ZrHfSi4 (P2/c)
functional: r2SCAN
E_f: -0.50 eV/atom

Ba2Zr2V3O12 (R-3)
functional: vdW-DF-cx
magnetization M: 0.16 Bohr magnetons per atom

La2ZrN2S2 (P-6m2)
functional: SevenNet-l3i5 (machine-learned potential)
mean atomic volume: 20.8 Å³ per atom

CsLiH4SO5 (Cm), +1.5% (001) biaxial strain
functional: PBE
mean atomic volume: 13.5 Å³ per atom
measured: unstrained CsLiH4SO5 (Cm): volume 12.84 Å³/atom (diffraction)

WMo (Cmmm), +1.5% uniaxial strain parallel to [001]
functional: LAK
remark: without LO-TO splitting
ω_max(Γ): 225 cm⁻¹

Zr2Sb2TeSe (P21/m), external pressure of 3 GPa
functional: CHGNet 0.3.0 (machine-learned potential)
mean atomic volume: 23.0 Å³ per atom

MgAl2TiO6 (P4/mmm)
functional: MACE-MPA-0 (machine-learned potential)
bulk elastic modulus: 192 GPa

CdI2-type NiO2
functional: r2SCAN0
theoretical bandgap: 3.33 eV

KAsO2 (R-3m)
functional: rev-vdW-DF2
hole effective mass (harmonic mean over directions): 1.957 mₑ

Cu2O (Pn-3m), [001]–[110] shear strain: +6.75%
functional: PBEsol
ΔE vs. the undeformed cell: 0.765 meV per atom

SrPbTi2O6 (Fm-3m)
functional: MACE-MPA-0 (machine-learned potential)
minimum optical phonon frequency ω_min at the Γ point (imaginary modes negative): -151.4 cm⁻¹

BiI (F-43m)
functional: r2SCAN+D3(BJ)
mean atomic volume: 51.8 Å³ per atom
measured: BiI (C2/m): volume 39.31 Å³/atom (diffraction)

TiVSi4 (Amm2), +1.2% biaxial strain in the (001) plane
functional: PET-MAD-S 1.6 (machine-learned potential)
ΔE vs. the undeformed cell: 4.359 meV per atom
half-trace of the in-plane stress tensor (compression negative): 4.309 GPa

TiSiC2 (P3m1), +3.6% biaxial strain in (0001), no Poisson relaxation
functional: PBE
remark: without LO-TO splitting
ω_max(Γ): 769 cm⁻¹

Cu2SnO4 (Fd-3m)
functional: LDA
magnetization M: 0.00 Bohr magnetons per atom

HfSnSe2Te2, two-dimensional structure, +1.2% equibiaxial in-plane strain
functional: PBEsol
WF: 5.67 eV

Zn3S2Se (I-4m2), -1.5% (001) biaxial strain
functional: PET-OMAD-S (machine-learned potential)
ΔE vs. the undeformed cell: 2.486 meV per atom
half-trace of the in-plane stress tensor (compression negative): -1.329 GPa

TaTe2, two-dimensional structure
functional: revPBE
density of states N(E) averaged over approximately E_F ± 0.2 eV: 0.737 states/eV per atom
average in-plane Young's modulus of the sheet: 51.91 N/m

WSnSe4 (P3m1), constrained to the WSnS4 lattice
functional: rVV10
density of states N(E) averaged over approximately E_F ± 0.2 eV: 0.264 states/eV per atom

Ru2NiAl3 (Cmmm), -1.5% (001) biaxial strain
functional: SevenNet-l3i5 (machine-learned potential)
ΔE vs. the undeformed cell: 5.161 meV per atom
half-trace of the in-plane stress tensor (compression negative): -4.121 GPa

BaSrPb2O6 (Cmmm)
functional: PBE
minimum optical phonon frequency ω_min at the Γ point (imaginary modes negative): -81.43 cm⁻¹

GeSi3 (P-4m2), -4.5% biaxial strain in the (001) plane, other dimensions held
functional: PBE
remark: without LO-TO splitting
ω_max(Γ): 523 cm⁻¹
measured: Si0.75Ge0.25 (diamond-type random alloy, Fd-3m): highest zone-centre phonon 502 cm⁻¹ (film, 300 K, Raman scattering)

AlSb (F-43m), +0.8% uniaxial strain parallel to [110]
functional: GW (G0W0@PBEsol)
theoretical lowest direct bandgap: 1.963 eV
measured: unstrained AlSb (zincblende, F-43m): smallest direct gap 2.22 eV

CsCl-type ThSb
functional: r2SCAN+D3(BJ)-ATM
E_f: -0.94 eV/atom

awaruite (Ni3Fe), +2.4% biaxial strain in (001), no Poisson relaxation
functional: CHGNet 0.3.0 (machine-learned potential)
ΔE vs. the undeformed cell: 9.678 meV per atom
half-trace of the in-plane stress tensor (compression negative): 6.097 GPa

InGa3Se3S (P3m1)
functional: PBE+D3(BJ)
C13: 11.35 GPa
C33: 36.73 GPa
C44: 10.90 GPa
Poisson's ratio (Voigt–Reuss–Hill average): 0.242

TiMoN2 (P3m1)
functional: PBEsol
remark: doubtful: it includes the strain energy of another functional's geometry
E_f: -1.16 eV/atom

Mn3OF5 (P-1)
functional: PBEsol
remark: not the ground state
unit-cell parameter a: 5.720 Å
unit-cell edge length b: 5.746 Å
c-axis length: 7.566 Å
ρ: 4.205 g/cm^3
average nearest-neighbor distance ⟨d_NN⟩: 2.001 Å
d_min(O–first shell): 1.898 Å

Li2FeO3 (C2/m), +1% (001) biaxial strain
functional: PBEsol
unit-cell parameter a: 4.912 Å
unit-cell edge length b: 8.500 Å
c-axis length: 4.937 Å
ρ: 4.030 g/cm^3
average nearest-neighbor distance ⟨d_NN⟩: 1.927 Å
d_min(Li–first shell): 1.981 Å

TiWO5 (C2)
functional: PBEsol
remark: doubtful
effective mass of electrons: 1.94 mₑ

PbCdSSe (R3m)
functional: PET-OMAD-S (machine-learned potential)
E_f: -0.52 eV/atom

hcp Cu, -2% (0001) biaxial strain
functional: PBEsol
mean atomic volume: 11.0 Å³ per atom
measured: unstrained Cu (Fm-3m): volume 11.50 Å³/atom (diffraction)